tetragonal TiSi2C3 in I-4m2, No. 119, biaxial ε∥ = -1%, (001) plane by GGA-PBEsol → minimum optical phonon frequency ω_min at the Γ point (imaginary modes negative) 203.8 cm⁻¹, orientation-averaged phonon thermal conductivity at room temperature 97.23 W/(m K), phonon thermal conductivity perpendicular to the c-axis at room temperature 122.2 W/(m K), isotopically pure lattice thermal conductivity κ_pure at room temperature, averaged over x, y and z 106.5 W/(m K)
hexagonal WSi2 in P6422 by r²SCAN → V/N 13 Å3/atom [observed: WSi2 (I4/mmm): volume 13.48 Å³/atom (diffraction)]
SiGe in P-6m2, +3.6% biaxial strain in the (0001) plane, other dimensions held by r²SCAN → E_strain 34.66 meV/atom, mean in-plane normal stress in the tension-positive convention 6.801 GPa
PbHg2 in P6/mmm by DFT-LDA → density of states N(E) averaged over approximately EF ± 0.2 eV 0.326 states/eV per atom, average band velocity magnitude at EF 11.44 10⁵ m/s
ZrC2 in P6/mmm by r²SCAN (remark: doubtful) → ħω_p,c 6.737 eV
tetragonal Ti2NbRu3 in P4/mmm, No. 123 by vdW-DF-cx → density of states N(E) averaged over approximately EF ± 0.2 eV 0.542 states/eV per atom
Ge-I by DFT-LDA → density of states N(E) averaged over approximately EF ± 0.4 eV 0.036 states/eV per atom
rhombohedral Ba2N in R-3m, No. 166, biaxial ε∥ = +2%, (0001) plane by SevenNet-l3i5 (machine-learned potential) → V/N 37 Å3/atom [observed: unstrained Ba2N (R-3m): volume 35.03 Å³/atom (293 K, diffraction)]